According to r2SCAN+rVV10, Ag16Sn7IrTe8S16 [Fmm2] has a largest atomic moment of 0.26 μB, a magnetisation of 0.00 T and a lead of parallel spins over the best other order of -8 meV per magnetic atom.
According to r2SCAN, C14 Laves phase Fe2Zr has a largest atomic moment of 2.63 μB, a magnetisation of 0.95 T, a size of the spin polarisation at Fermi level of 14 % and a lead of parallel spins over the best other order of 126 meV per magnetic atom. When Fe2Zr (Fd-3m) is measured, the net moment is 1.15 μB/atom (at 4.2 K, from the saturation magnetisation, on a single crystal). When Fe2Zr (MgCu2 type, Fd-3m) is measured, the ordered moment is 1.56 μB (for Fe).
According to r2SCAN, Mn3Zn11 [Immm] (remark: the magnetic order is undecided) has a largest atomic moment of 3.87 μB, a magnetisation of 0.00 T, a size of the spin polarisation at Fermi level of 0.00 % and a lead of parallel spins over the best other order of -5 meV per magnetic atom.
According to r2SCAN, intermetallic CeCu4Al2 [Pnma] (remark: the magnetic order is undecided) has a largest atomic moment of 0.85 μB, a magnetisation of 0.10 T, a size of the spin polarisation at Fermi level of 38 % and a lead of parallel spins over the best other order of 1.1 meV per magnetic atom.
According to r2SCAN, intermetallic GdIn [P4/mmm] has a largest atomic moment of 7.42 μB, a magnetisation of 0.00 T, a size of the spin polarisation at Fermi level of 0.00 % and a lead of parallel spins over the best other order of -26 meV per magnetic atom.
According to r2SCAN, beta-NiZn [Pm-3m] has a largest atomic moment of 0.22 μB, a magnetisation of 0.10 T, a size of the spin polarisation at Fermi level of 15 % and a lead of parallel spins over the best other order of 4 meV per magnetic atom.
At the r2SCAN level, the manganese iron germanide Mn2FeGe3 [Cmmm] shows a largest atomic moment of 2.44 μB, a magnetisation of 0.81 T, a size of the spin polarisation at Fermi level of 6 % and a lead of parallel spins over the best other order of 8 meV per magnetic atom.
According to r2SCAN, the calcium cobalt germanide CaCo2Ge2 [I4/mmm] (remark: the magnetic order is undecided) has a largest atomic moment of 0.55 μB, a magnetisation of 0.00 T, a size of the spin polarisation at Fermi level of 0.00 % and a lead of parallel spins over the best other order of -1 meV per magnetic atom.
At the PBEsol level, the cerium aluminum nitride Ce3AlN [Pm-3m] shows a largest atomic moment of 0.52 μB, a magnetisation of 0.22 T, a size of the spin polarisation at Fermi level of 33 % and a lead of parallel spins over the best other order of 14 meV per magnetic atom.
According to r2SCAN+U, the barium calcium chromium fluoride Ba7CaCr8F40 [P1] (remark: the magnetic order is undecided) has a largest atomic moment of 2.38 μB, a magnetisation of 0.00 T and a lead of parallel spins over the best other order of -1 meV per magnetic atom.
According to r2SCAN, Cu24Mo4PtSe32Ti3 [Cm] (remark: the magnetic order is undecided) has a largest atomic moment of 0.22 μB, a magnetisation of 0.02 T and a lead of parallel spins over the best other order of 3 meV per magnetic atom.
At the r2SCAN level, the aluminum iridium oxide Al2IrO6 [P42/mnm] shows a largest atomic moment of 0.34 μB, a magnetisation of 0.00 T, a size of the spin polarisation at Fermi level of 0.00 % and a lead of parallel spins over the best other order of -13 meV per magnetic atom.